compound & space group & system & functional & remark & highest zone-center phonon [cm⁻¹] & expt. \\
\hline
ScInN2 & C2/m & -1.5% biaxial strain in the (001) plane & DFT-PBEsol & without LO-TO splitting & 599 & - \\
3C-SiC & F-43m & +1.5% uniaxial strain along [110] & GFN1-xTB (tight binding) & without LO-TO splitting & 687 & unstrained SiC (3C (zinc blende), F-43m): highest zone-centre phonon 797.5 cm⁻¹ (292 K, FTIR reflectance) \\
TiSiC2 & P63mc & - & DFT-PBE & without LO-TO splitting & 782 & - \\
ordered AlAs0.5Sb0.5 & P3m1, no. 156 & - & DFT (LDA) & without LO-TO splitting & 362 & - \\
Pd4Al3Pb & R3, no. 146 & - & PET-MAD-S 1.6 (machine-learned potential) & without LO-TO splitting & 303 & - \\
hafnium(IV) oxide (HfO2) & P42/nmc, no. 137 & at 12 GPa & DFT-PBE & without LO-TO splitting & 695 & HfO2 (monoclinic, P21/c) at ambient pressure: highest zone-centre phonon 774 cm⁻¹ (highest Raman-active mode, Raman spectroscopy) \\
Sb4SeTe5 & - & sheet, +1% biaxial strain in its plane & PET-MAD-S 1.6 (machine-learned potential) & without LO-TO splitting & 182 & - \\
NiRhAl2 & P4/mmm, no. 123 & - & SevenNet-0 (machine-learned potential) & without LO-TO splitting & 372 & - \\
MoSeTe & P-6m2, no. 187 & -1% biaxial strain in the (0001) plane & rev-vdW-DF2 & without LO-TO splitting & 334 & - \\
Co10Pt5Ni & Pm, no. 6 & - & EAM (force field) & without LO-TO splitting & 297 & - \\
fluorite-type CoSi2 & Fm-3m & -3% biaxial strain in the (001) plane & AM05 & without LO-TO splitting & 398 & - \\
CsRbFCl & P4mm & +1% uniaxial strain along [110] & DFT-PBE & without LO-TO splitting & 170 & - \\
Pb2ZrSnO6 & Fm-3m, no. 225 & - & MACE-MPA-0 (machine-learned potential) & without LO-TO splitting & 757 & - \\
RhPt & R-3m, no. 166 & +2.4% shear strain between [1-100] and [11-20] & DFT-PBE & without LO-TO splitting & 219 & - \\
Mn2AlC2 & Cmmm, no. 65 & - & MACE-MPA-0 (machine-learned potential) & doubtful: it relaxed to a cell whose proportions differ from the given one's by over 8%; without LO-TO splitting & 486 & - \\
barium metatitanate (BaTiO3) & Amm2, no. 38 & +2% biaxial strain in the (010) plane & DFT-PBEsol & without LO-TO splitting & 542 & unstrained BaTiO3 (Amm2): highest zone-centre phonon 532 cm⁻¹ (Raman scattering) \\
MgCdTe2 & P4/mmm & - & PET-OMAD-S (machine-learned potential) & without LO-TO splitting & 162 & - \\
low cristobalite (silicon(IV) oxide) & - & -2% uniaxial strain along [001] & SevenNet-l3i5 (machine-learned potential) & without LO-TO splitting & 1162 & unstrained SiO2 (P41212): highest zone-centre phonon 1196 cm⁻¹ (powder, infrared spectroscopy) \\
NbN & Fm-3m & - & DFT-PBE & without LO-TO splitting & 355 & - \\
CoPtSn4 & P4/mmm, no. 123 & - & RPBE & without LO-TO splitting & 172 & - \\
AlC & P63/mmc, no. 194 & - & vdW-DF2 & without LO-TO splitting & 635 & - \\
Ge2Si & I-4m2, no. 119 & - & DFT (LDA) & without LO-TO splitting & 403 & - \\
BeNi & Pm-3m & - & DFT-PBEsol & without LO-TO splitting & 501 & - \\
RuWC2 & P3m1 & - & PET-MAD-S 1.6 (machine-learned potential) & without LO-TO splitting & 693 & - \\